Calculated properties

According to DFT-r2SCAN, tetragonal Ti1 Zn1 (space group No. 123) has a magnetic moment of 0.4 μB/atom.
According to DFT-r2SCAN, trigonal Hf1 Mn1 Sb2 (space group No. 164) has a magnetic moment of 1.1 μB/atom.
According to optB88-vdW, Ba2Fe2OS2F2 (space group I4/mmm) has a magnetic moment of 0.9 μB/atom.
At the r2SCAN+D3(BJ)-ATM level, TiVMo2O6 (space group R3) (+1.2% biaxial strain in the (0001) plane) (remark: doubtful) shows a magnetic moment of 0.1 μB/atom.
At the SCAN+rVV10 level, Zn3CoN (space group P4/mmm) shows a magnetic moment of 0.2 μB/atom.
According to HSE12s, cubic O6 Ru1 Sr2 Tl1 (space group No. 225) (remark: not the ground state) has a magnetic moment of 0.3 μB/atom.
At the TM level, tetragonal Co1 Nb1 Pd1 Si2 (space group No. 119) shows a magnetic moment of 0.1 μB/atom.
At the LDA+U level, GdIr2Si2 (space group I4/mmm) shows a magnetic moment of 0.0 μB/atom.
According to TM, orthorhombic Co1 Cs1 S2 (space group No. 71) (-3.6% uniaxial strain parallel to [001]) (remark: doubtful: the cells may be in different spin or electronic states, so their differences needn't come from the stated change) has a magnetic moment of 0.2 μB/atom.
According to DFT-r2SCAN, tetragonal Cu2 Mn1 Se4 Si1 (space group No. 121) (+1.6% biaxial strain parallel to (001)) has a magnetic moment of 0.6 μB/atom.
At the DFT-HSE06 level, Cs2VI3F (space group Immm) (+3% uniaxial strain along [010], other dimensions held) shows a magnetic moment of 0.4 μB/atom.
Experiment gives Co0.25Ni0.75 (alloy, fcc, Fm-3m) a saturation moment per atom of 0.876 μB (298 K). At the r2SCAN+SOC level, L12 Ni3Co (space group No. 221) (remark: doubtful: the cells may be in different spin or electronic states, so their differences needn't come from the stated change) shows a magnetic moment of 1.0 μB/atom.
According to DFT-r2SCAN, Fe2Sn3Si (space group I4mm) has a magnetic moment of 0.7 μB/atom.
According to HISS, orthorhombic Cr2 Nb1 Si1 (space group No. 40) (using the Ta2NbSi cell parameters) has a magnetic moment of 1.3 μB/atom.
According to SOGGA, orthorhombic Ca2 Eu1 Zn2 (space group No. 65) has a magnetic moment of 1.5 μB/atom.
According to DFT-PBEsol, GdAu2Si2 (space group I4/mmm) has a magnetic moment of 1.4 μB/atom.
According to LDA (VWN), NbCo5 (space group P-62m) has a magnetic moment of 0.6 μB/atom.
At the DFT-HSE06 level, TiAg3 (space group P63/mmc) shows a magnetic moment of 0.5 μB/atom.
According to TM, monoclinic Co3 Ni1 Rh2 (space group No. 12) (-1% uniaxial strain parallel to [001]) has a magnetic moment of 1.2 μB/atom.
At the v2-sregTM level, orthorhombic Co2 Cu1 Y2 (space group No. 71) (using the Y2Ir2Cu cell parameters) shows a magnetic moment of 0.1 μB/atom.
At the DFT-r2SCAN level, tetragonal Ba2 Cr1 O5 S1 Ta1 (space group No. 107) (remark: not the ground state) shows a magnetic moment of 0.3 μB/atom.
Measurements on unstrained Fe3Ge (cubic, Pm-3m) find a saturation moment per atom of 1.65 μB. According to DFT (LDA), L12 Fe3Ge (-3% uniaxial strain parallel to [111]) has a magnetic moment of 1.4 μB/atom.
In the lab, unstrained Fe2CoSi (inverse Heusler Xa (Hg2CuTi type), F-43m) shows a saturation moment per atom of 1.248 μB. At the PBEsol+SOC level, inverse Heusler Fe2CoSi (space group No. 216) ((001)-plane biaxial strain: +1.5%, cell clamped out of plane) shows a magnetic moment of 1.2 μB/atom.
At the DFT-r2SCAN level, cubic Cs2 Cu1 F6 Pb1 (space group No. 225) (using the Cs2AgPbF6 cell parameters) shows a magnetic moment of 0.1 μB/atom.
According to HISS, orthorhombic Co3 O5 Sr2 (space group No. 71) (remark: doubtful: it relaxed to a cell whose proportions differ from the given one's by over 8%) has a magnetic moment of 0.9 μB/atom.
At the DFT-PBEsol level, trigonal Mo1 S5 Se3 V3 (space group No. 156) (using the W3MoS5Se3 cell parameters) shows a magnetic moment of 0.2 μB/atom.
According to DFT-HSE06, orthorhombic Mo1 P4 Ta1 Ti2 (space group No. 25) has a magnetic moment of 0.1 μB/atom.
At the DFT-r2SCAN level, trigonal C1 Mn2 (space group No. 164) shows a magnetic moment of 1.7 μB/atom.
At the PBEsol+SOC level, trigonal Hf1 Pt1 S6 V1 (space group No. 156) shows a magnetic moment of 0.1 μB/atom.
At the DFT-PBEsol level, rhombohedral Co4 Rh1 (space group No. 166) shows a magnetic moment of 1.4 μB/atom.
At the DFT-HSE06 level, trigonal Ca1 Pr2 S3 (space group No. 164) (using the CaLu2S3 cell parameters) shows a magnetic moment of 0.7 μB/atom.
At the OFR2 level, tetragonal manganese disilicide (space group No. 123) shows a magnetic moment of 0.2 μB/atom.